First-principles data

Experimentally, undoped MgSe (zinc blende, F-43m) has a band gap of 4.05 eV (300 K). Calculations on substitutional Sb on the Se site (Sb<sub>Se</sub>) in wurtzite MgSe (1 in 24) with WC yield a calculated maximum bandgap in the neighbourhood of the Fermi energy of 1.547 eV and a calculated HOMO-LUMO energy gap ΔE<sub>HL</sub> of 0.250 eV. As measured, undoped TiS3 (P21/m) has a band gap of 0.9 eV (77 K, photocurrent spectroscopy). With r2SCAN+rVV10, we obtain for Al substituting for S (site 2 of 3) in TiS3 in P21/m (1 in 24) a calculated maximum bandgap in the neighbourhood of the Fermi energy of 0.302 eV and a calculated HOMO-LUMO energy gap ΔE<sub>HL</sub> of 0.000 eV. Calculations on a neutral vacant Ge site (Va<sub>Ge</sub>) (site 1 of 2) in monoclinic Al<sub>2</sub>Ge<sub>2</sub>O<sub>7</sub> in P2<sub>1</sub>/m (44-atom cell) with DD-r2SCANH (remark: doubtful) yield a calculated maximum bandgap in the neighbourhood of the Fermi energy of 5.056 eV. With HSE, we obtain for monoclinic ordered Hg<sub>0.25</sub>Zn<sub>0.75</sub>Te in Pm a calculated maximum bandgap in the neighbourhood of the Fermi energy of 1.420 eV and a calculated HOMO-LUMO energy gap ΔE<sub>HL</sub> of 1.420 eV. Calculations on Bi substituting for Hf (site 2 of 3) in Hf3TiS8 in P2 (1 in 6) with optB88-vdW yield a calculated maximum bandgap in the neighbourhood of the Fermi energy of 0.776 eV and a calculated HOMO-LUMO energy gap ΔE<sub>HL</sub> of 0.000 eV. Experimentally, undoped CaO (Fm-3m) has a band gap of 7.03 eV. Calculations on substitutional Br on the O site (Br<sub>O</sub>) in CaO (1 in 16) with MS1 (remark: doubtful: the moment doesn't fit the electron count, so bands are partly filled on this k-mesh) yield a calculated maximum bandgap in the neighbourhood of the Fermi energy of 4.035 eV and a calculated HOMO-LUMO energy gap ΔE<sub>HL</sub> of 0.000 eV. Calculations on a neutral vacant I site (Va<sub>I</sub>) (6-fold site) in tetragonal AuCuCs<sub>2</sub>I<sub>6</sub> in I4/mmm (30-atom cell) with DD-r2SCANH yield a calculated maximum bandgap in the neighbourhood of the Fermi energy of 1.732 eV, a calculated HOMO-LUMO energy gap ΔE<sub>HL</sub> of 1.027 eV, a total magnetization of the cell of 1 μ_B and a largest single-site spin moment (m<sub>max</sub>) of 0.324 μ_B. Calculations on tetragonal ordered ZnS<sub>0.875</sub>Se<sub>0.125</sub> in P-4m2 with HSE yield a calculated maximum bandgap in the neighbourhood of the Fermi energy of 3.016 eV and a calculated HOMO-LUMO energy gap ΔE<sub>HL</sub> of 3.016 eV. As measured, GaAgO2 (R-3m) has a band gap of 2.38 eV (α, delafossite). With PBEsol+D3(BJ), we obtain for α-GaAgO<sub>2</sub> in R-3m a calculated maximum bandgap in the neighbourhood of the Fermi energy of 0.625 eV and a calculated HOMO-LUMO energy gap ΔE<sub>HL</sub> of 0.625 eV. Calculations on rhombohedral Pt<sub>2</sub>HfS<sub>6</sub> in R-3 with revPBE0 yield a calculated maximum bandgap in the neighbourhood of the Fermi energy of 2.907 eV and a calculated HOMO-LUMO energy gap ΔE<sub>HL</sub> of 2.907 eV. Calculations on substitutional vanadium on the Sn site in triclinic SnAg<sub>2</sub>SrS<sub>3</sub>Se in P1 (1 in 4) with HSE (remark: doubtful) yield a calculated maximum bandgap in the neighbourhood of the Fermi energy of 0.778 eV. Calculations on a neutral vacant Cd site (Va<sub>Cd</sub>) (site 3 of 3) in rhombohedral Zn<sub>4</sub>Cd<sub>3</sub>Te<sub>7</sub> in R3m (42-atom cell) with r²SCAN yield a calculated maximum bandgap in the neighbourhood of the Fermi energy of 1.095 eV and a calculated HOMO-LUMO energy gap ΔE<sub>HL</sub> of 0.000 eV.